Formula & Space group & Case & expt. & Functional & Remark & Result \\
\hline
AgAu₂BaZn & I4̄m2, No. 119 & - & - & GGA-PBEsol & without LO-TO splitting & highest Γ-point phonon frequency 137 cm⁻¹ \\
Ag₂Cl₆Ra & Immm, No. 71 & - & - & HSEsol & doubtful: it relaxed to a cell whose proportions differ from the given one's by over 8% & V/N 27 Å³/atom \\
B₂C₂La & P4/mbm, No. 127 & - & volume 11.55 Å³/atom (diffraction) & SCAN & - & V/N 12 Å³/atom \\
BSe & P3̄m1, No. 164 & - & - & HSE06+D3(BJ) & - & calculated smallest direct gap 4.029 eV \\
BaCu₄La & P6/mmm, No. 191 & - & - & AM05 & doubtful & average DOS within approximately ±0.2 eV of the Fermi level 0.544 states/eV per atom \\
SbSc₂Te & P4/mmm, No. 123 & - & - & PET-OMat-S (machine-learned potential) & - & E_form -1.0 eV/atom \\
FO₃SeY & P2₁/m, No. 11 & +0.75% uniaxial strain along [100] & - & GGA-PBEsol & - & V/N 17 Å³/atom \\
ordered AlSb₀.₂₅As₀.₇₅ & P2₁, No. 4 & - & - & r2SCAN+D4 & - & orientationally averaged effective hole mass (harmonic average) 0.176 m_0; AlAs–AlSb mixing energy (Pa3̄ endmembers as reference) 22.01 meV/atom \\
Al₆GaSb₇ & I4̄m2, No. 119 & - & - & GGA-PBEsol & - & E_form -0.1 eV/atom \\
Ba₃O₉PbSn₂ & P3̄m1, No. 164 & - & - & HSE & - & E_form -2.1 eV/atom \\
CuLaOSe & P4/nmm, No. 129 & - & - & r²SCAN & without LO-TO splitting & highest Γ-point phonon frequency 442 cm⁻¹ \\
CsIrS₂ & R3̄m, No. 166 & - & - & PET-MAD-S 1.6 (machine-learned potential) & - & bulk modulus K 71 GPa \\
ClCsHORb & P1, No. 1 & +0.75% biaxial strain in the (001) plane & - & HSE & - & calculated smallest direct gap 4.697 eV \\
ordered In₀.₅Ga₀.₅At₃ & C2, No. 5 & - & - & RS-DDH+SOC & - & calculated smallest direct gap 0.873 eV \\
Lu₂O₆TiZn & R3̄, No. 148 & - & - & r2SCAN+D3(BJ)-ATM & - & orientationally averaged effective hole mass (harmonic average) 1.053 m_0 \\
Pb2Fe2OS2F2 & I4/mmm & -1% biaxial strain in the (001) plane & - & GGA-PBEsol & without LO-TO splitting & highest Γ-point phonon frequency 571 cm⁻¹ \\
HfVAl6 & P4/mmm & - & - & r2SCAN-L & - & V/N 16 Å³/atom \\
rutile GeO2 & P42/mnm & -2% uniaxial strain along [001] & unstrained GeO2 (rutile, P42/mnm): band gap 4.68 eV & QSGW & - & calculated smallest direct gap 5.551 eV \\
Au₂BaGaGe & I4̄m2, No. 119 & -0.75% biaxial strain in the (110) plane & - & rev-vdW-DF2 & - & average DOS within approximately ±0.2 eV of the Fermi level 0.472 states/eV per atom; energy relative to the unstrained structure 0.546 meV/atom; mean in-plane stress σ∥ (positive = tensile) -0.504 GPa \\
K2AlTlTe4 & I-42m & - & - & HSE & - & V/N 35 Å³/atom \\
eta-AuSn₄ & Ccce, No. 68 & +1.5% uniaxial strain along [100] & unstrained AuSn4 (Aea2): volume 24.84 Å³/atom (diffraction) & r²SCAN & - & V/N 26 Å³/atom \\
Ir₂MoTa & Pmmm, No. 47 & - & - & GGA-PBEsol & - & room-temperature resistivity 11 micro-ohm cm \\
ordered Cs₀.₇₅Rb₀.₂₅Br & Cmmm, No. 65 & +3% uniaxial strain along [001], other dimensions held & - & GGA-PBEsol & - & calculated smallest direct gap 4.188 eV \\
SrCaAuBi & F-43m & - & - & LDA & - & Voigt–Reuss–Hill shear modulus 22.33 GPa; Young's modulus (Voigt–Reuss–Hill average) 58.16 GPa; C11 93.89 GPa; C12 26.51 GPa; C44 16.86 GPa \\
AgHg₂InS₂Se₂ & Cm, No. 8 & - & - & HISS & - & V/N 27 Å³/atom \\
Se₂V₃ & I4/mmm, No. 139 & on the lattice of Nb3Se2 & - & rVV10 & - & average DOS within approximately ±0.2 eV of the Fermi level 1.076 states/eV per atom \\
MgZn7O8 & P3m1 & - & - & r²SCAN & - & low-frequency dielectric constant 8 \\
Ba2Au3Ga & Pmm2 & - & - & HSE & - & E_form -0.7 eV/atom \\
TaW3Mo4 & Pmmm & -0.75% biaxial strain in the (100) plane & - & PET-OMat-S (machine-learned potential) & - & lowest ω_opt(Γ) (< 0 if imaginary) 99.28 cm⁻¹ \\
Na2SrGeCl6 & R3 & - & - & GGA-PBEsol & - & lowest ω_opt(Γ) (< 0 if imaginary) 69.71 cm⁻¹; mean electronic dielectric constant ε∞ 3.223; directionally averaged long-wavelength refractive index 1.795; ne − no 0.000 \\
AsRuSe & P2₁/c, No. 14 & - & - & LDA & doubtful: it includes the strain energy of another functional's geometry & E_form -0.5 eV/atom \\
N₂PRb & I4/mcm, No. 140 & - & - & r²SCAN & - & low-frequency dielectric constant 6 \\